DFT results

Experiment gives KEuPSe4 (P21/m) a = 6.847, b = 6.952, c = 9.044 Å (crystal structure refinement, on the paper's own axes). When KEuPSe4 [P2_1/m, #11] is calculated with revPBE, the length of lattice vector a is 7.087 Å, the unit-cell edge length b is 7.120 Å, the lattice constant c is 9.548 Å and the angle between the a and c axes is 107.30 degrees.
Experiment gives CsH (Fm-3m) a = 6.38 Å (NaCl type (B1)). We ran revTPSS on B1 cesium hydride and found that its length of lattice vector a is 6.379 Å.
As measured, Pb (Fm-3m) has a shear modulus of 5.59 GPa (fcc), a Young's modulus of 16 GPa (thin rod), a Poisson's ratio of 0.43 (approximate), a C11 of 49.5 GPa (at room temperature, on a single crystal) and a C12 of 42.31 GPa (fcc, single crystal, 296 K, adiabatic). When lead [Fm-3m, #225] is calculated with vdW-DF2, the shear modulus (isotropic average) is 8.37 GPa, the isotropic Young's modulus is 23.1 GPa, the Poisson coefficient ν in the isotropic approximation is 0.378, the elastic stiffness c11 is 37.9 GPa, the elastic stiffness c12 is 28.4 GPa and the elastic stiffness c13 is 28.4 GPa.
Experiment gives RuAl (Pm-3m) a volume of 13.39 Å³/atom (diffraction). When B2 ruthenium aluminide [Pm-3m, #221] is calculated with PBE+D3, the volume per atom is 13.1 Å^3/atom.
Experiment gives ErPt2 (Fd-3m) a volume of 18.11 Å³/atom (diffraction). When ErPt2 intermetallic [Fd-3m, #227] is calculated with r2SCANh, the volume per atom is 18.1 Å^3/atom.
Measurements on Ge (Fd-3m) find a volume of 22.63 Å³/atom (298 K, diffraction). We ran HSE06+D3 on diamond-cubic Ge [Fd-3m] and found that its volume per atom is 22.2 Å^3/atom.
We ran vdW-DF3-opt2 on Cs2AgF4 [Cmce] and found that its formation energy is -2.24 eV per atom.
When braunite (Mn7SiO12) is calculated with BLYP, the K0 is 158 GPa.
When potassium tetrasilicate [P6_3/m, #176] is calculated with r²SCAN, the cohesive energy E_coh is 5.92 eV per atom.
We ran HSE06+D3 on cattierite (cobalt disulfide) (remark: near a switch in D3; in the listed cell's axes, as a mean over any domains of the calculated Pbca structure) and found that its elastic stiffness c11 is 249 GPa, its elastic stiffness c12 is 42.1 GPa, its elastic stiffness c13 is 42.1 GPa, its elastic stiffness c33 is 249 GPa, its elastic stiffness c44 is 82.9 GPa and its elastic stiffness c66 is 82.9 GPa.
We ran LDA on Eu2ZnGe2OS6 [P-42_1m, #113] (remark: in its own antiferromagnetic order) and found that its magnetic moment per atom is 0.00 μB/atom.
We ran RPBE on sodium indate [R-3m, #166] and found that its formation energy is -1.48 eV per atom.